Calculated properties

[MACE-MPA-0 (machine-learned potential)] orthorhombic Al5Rh6Ta (Cmmm, orthorhombic) (remark: doubtful: the cell is unstable against strain in DFT): isotropic shear modulus μ (Hill approximation) = 61.30 GPa, Young's modulus E in the Hill approximation = 167.8 GPa, Poisson's ratio (Voigt–Reuss–Hill average) = 0.369, longitudinal acoustic velocity (polycrystalline average) = 5.649 km/s, transverse wave speed c_T in a polycrystalline solid = 2.577 km/s, Debye temperature Θ_D from the average sound velocity = 358.9 K
[HSE06+BSE] monoclinic strontium carbide (SrC2) (C2/m, monoclinic): exciton binding energy (lowest direct state) = 0.883 eV, n at 589 nm including e–h interaction = 1.976
[r²SCAN] tetragonal Al8Ru5CoPt2 (I4/mmm, tetragonal): a-axis lattice constant = 4.234 Å, cell length c = 23.65 Å, calculated density = 9.166 g/cm³, mean nearest-neighbour distance = 2.549 Å, smallest first-neighbour distance of aluminum = 2.515 Å, distance from aluminum to the furthest atom in its first coordination sphere = 3.238 Å
[r²SCAN] hexagonal RuTi6TeSe (P-6, hexagonal): density of states N(E) averaged over approximately E_F ± 0.4 eV = 0.877 states/eV per atom
[RS-DDH] monoclinic C34H16 (P2_1/c, monoclinic), -2.25% biaxial strain in the (001) plane: calculated minimum direct band gap = 2.772 eV
[GGA-PBEsol] NaGaS2 (I-42d) (remark: without LO-TO splitting): highest phonon wavenumber at q = 0 (without LO–TO splitting) = 370 cm⁻¹
[optB88-vdW] orthorhombic NbZr2VO8 (Cmm2, orthorhombic): density of states N(E) averaged over approximately E_F ± 0.4 eV = 0.314 states/eV per atom, spin polarization near the Fermi level = 98.83 %, largest local magnetic moment (spin contribution) = 1.683 μB
[MS0] tetragonal CoTi5Si2 (P-4m2, tetragonal): calculated bandgap energy = 0.00 eV
[HSE06] hexagonal ordered Ta0.5Nb0.5Pd3 (P-6m2, hexagonal) (remark: doubtful: it includes the strain energy of another functional's geometry): formation energy from the elements = -0.55 eV per atom
[HSE06] Sn4Ge4SeSTe6 (Pm), -1% biaxial strain in the (001) plane: calculated bandgap energy = 0.44 eV
[HSE06] tetragonal PtCoTi6 (I4/mmm, tetragonal) (remark: doubtful: it includes the strain energy of another functional's geometry): formation energy from the elements = -0.26 eV per atom
[r²SCAN] hexagonal Al6Zn2Fe (P-62m, hexagonal), +1% biaxial strain in the (0001) plane: calculated bandgap energy = 0.00 eV
[GFN1-xTB (tight binding)] orthorhombic AlIn5P5Sb (Pmm2, orthorhombic), -2% uniaxial strain along [100]: E_strained − E_unstrained = 2.188 meV atom⁻¹, uniaxial stress (tension positive) = -1.311 GPa
[r²SCAN+D3(BJ)-ATM] C7H13Cl2N (P212121), at 0.5 GPa: V/N = 8.9 Å³ per atom [measured: C7H13Cl2N (P212121) at ambient pressure: volume = 9.96 Å³/atom (293 K, diffraction)]
[GW (G₀W₀@r²SCAN)] monoclinic C2H10N2OS3W (P2_1/c, monoclinic): calculated bandgap energy = 4.71 eV
[HSEsol] tetragonal Zn3FeSc4 (P4/mmm, tetragonal): density of states N(E) averaged over approximately E_F ± 0.2 eV = 0.502 states/eV per atom